1. tetragonal TiZrSn2Sb2 (titanium zirconium tin antimonide) (P4mm, no. 99): HSE (remark: without LO-TO splitting) highest optical phonon frequency at Γ 233 cm-1
2. tetragonal Sr2OTe (P4/nmm, no. 129): r²SCAN (remark: without LO-TO splitting) highest optical phonon frequency at Γ 396 cm-1
3. trigonal Mg-Y-Ir-Ga compound MgYIr2Ga2 (P-3m1, no. 164): MACE-MPA-0 (machine-learned potential) (remark: without LO-TO splitting) highest optical phonon frequency at Γ 259 cm-1
4. Nb4Mn (I4/m), +2% biaxial strain in the (001) plane: PET-MAD-S 1.6 (machine-learned potential) (remark: without LO-TO splitting) highest optical phonon frequency at Γ 236 cm-1
5. InGa3N4 (I-42m): GGA-PBEsol (remark: without LO-TO splitting) highest optical phonon frequency at Γ 648 cm-1
6. chalcopyrite copper aluminum selenide, uniaxial strain ε = +1.5% along [110]: HSE (remark: without LO-TO splitting) highest optical phonon frequency at Γ 365 cm-1
7. tetragonal Zr-In-Sn compound ZrInSn2 (P4/mmm, no. 123): PET-OMAD-S (machine-learned potential) (remark: without LO-TO splitting) highest optical phonon frequency at Γ 161 cm-1
8. tetragonal BaSnN2 (barium tin nitride) (P4/nmm, no. 129): HSE (remark: without LO-TO splitting) highest optical phonon frequency at Γ 654 cm-1
9. trigonal Ti6Ga2O (titanium gallium oxide) (P-3m1, no. 164): GGA-PBEsol (remark: without LO-TO splitting) highest optical phonon frequency at Γ 510 cm-1
10. Zr2SSe2Te (P3m1): rVV10 (remark: without LO-TO splitting) highest optical phonon frequency at Γ 289 cm-1
11. monoclinic Hg-Cu compound Hg2Cu3 (C2/m, no. 12): HSE (remark: without LO-TO splitting) highest optical phonon frequency at Γ 184 cm-1
12. cubic stannic sulfide (SnS2) (Fd-3m, no. 227): GGA-PBEsol (remark: without LO-TO splitting) highest optical phonon frequency at Γ 315 cm-1 [measured: SnS2 (P-3m1): highest zone-centre phonon = 339 cm⁻¹ (single crystal, room-temperature far-infrared reflectivity)]
13. orthorhombic Nb-Sn compound Nb5Sn (Cmmm, no. 65): MACE-MPA-0 (machine-learned potential) (remark: without LO-TO splitting) highest optical phonon frequency at Γ 214 cm-1
14. tetragonal Sc-Ni-Tl compound Sc2NiTl (P4/mmm, no. 123): r²SCAN (remark: without LO-TO splitting) highest optical phonon frequency at Γ 251 cm-1
15. orthorhombic zinc metatitanate (ZnTiO3) (Cmc21, no. 36): PET-MAD-S 1.6 (machine-learned potential) (remark: without LO-TO splitting) highest optical phonon frequency at Γ 773 cm-1
16. orthorhombic Sc-Ru-Ga compound ScRuGa (Cmcm, no. 63): GGA-PBEsol (remark: without LO-TO splitting) highest optical phonon frequency at Γ 287 cm-1
17. monoclinic ScNaAs2O7 (C2, no. 5): r²SCAN (remark: without LO-TO splitting) highest optical phonon frequency at Γ 919 cm-1
18. 1T-SnSe2 (P-3m1), -1.5% biaxial strain in the (0001) plane: r2SCAN+D3(BJ) (remark: without LO-TO splitting) highest optical phonon frequency at Γ 260 cm-1
19. cubic WLaBaKO6 (F-43m, no. 216): GGA-PBEsol (remark: without LO-TO splitting) highest optical phonon frequency at Γ 854 cm-1
20. CdGeTeO6 (P312): SevenNet-l3i5+D3(BJ) (machine-learned potential) (remark: without LO-TO splitting) highest optical phonon frequency at Γ 677 cm-1
21. rhombohedral RbGdIn2I6 (rubidium gadolinium indium iodide) (R3, no. 146): MACE-MPA-0 (machine-learned potential) (remark: without LO-TO splitting) highest optical phonon frequency at Γ 116 cm-1
22. PbSnSSe (C2/m): GGA-PBEsol (remark: without LO-TO splitting) highest optical phonon frequency at Γ 200 cm-1
23. tetragonal Zr-Ru-Cu compound ZrRuCu2 (P4/mmm, no. 123): GGA-PBEsol (remark: without LO-TO splitting) highest optical phonon frequency at Γ 239 cm-1
24. tetragonal SrNiRuGe2 (strontium nickel ruthenium germanide) (I-4m2, no. 119): MACE-MPA-0 (machine-learned potential) (remark: without LO-TO splitting) highest optical phonon frequency at Γ 234 cm-1
25. hexagonal copper(II) sulphide (CuS) (P63mc, no. 186), biaxial ε∥ = +1.2%, (0001) plane: GGA-PBEsol (remark: without LO-TO splitting) highest optical phonon frequency at Γ 330 cm-1 [measured: CuS (hexagonal, P63/mmc): highest zone-centre phonon = 474 cm⁻¹ (film, Raman spectroscopy)]
26. trigonal Sn3SeTe2 (P-3m1, no. 164), constrained to the Ge3SeTe2 lattice: GGA-PBEsol (remark: without LO-TO splitting) highest optical phonon frequency at Γ 180 cm-1
27. trigonal In4N3As (P3m1, no. 156), uniaxial strain ε = -3.6% along [0001]: GGA-PBEsol (remark: doubtful: the k-mesh, or the interpolation on it, may be too coarse; without LO-TO splitting) highest optical phonon frequency at Γ 536 cm-1
28. orthorhombic Sr2OIBr (Ima2, no. 46), biaxial ε∥ = +0.75%, (100) plane: GGA-PBEsol (remark: without LO-TO splitting) highest optical phonon frequency at Γ 464 cm-1
29. orthorhombic Ir-Cu compound IrCu3 (Pmm2, no. 25): GGA-PBEsol (remark: without LO-TO splitting) highest optical phonon frequency at Γ 261 cm-1
30. trigonal AlGaSeS (P3m1, no. 156): rev-vdW-DF2 (remark: without LO-TO splitting) highest optical phonon frequency at Γ 422 cm-1
31. Zr3InN (Pm-3m): PET-OMat-S (machine-learned potential) (remark: without LO-TO splitting) highest optical phonon frequency at Γ 493 cm-1
32. trigonal TaSi2C3 (P3m1, no. 156), uniaxial strain ε = -1% along [0001]: HSE (remark: without LO-TO splitting) highest optical phonon frequency at Γ 832 cm-1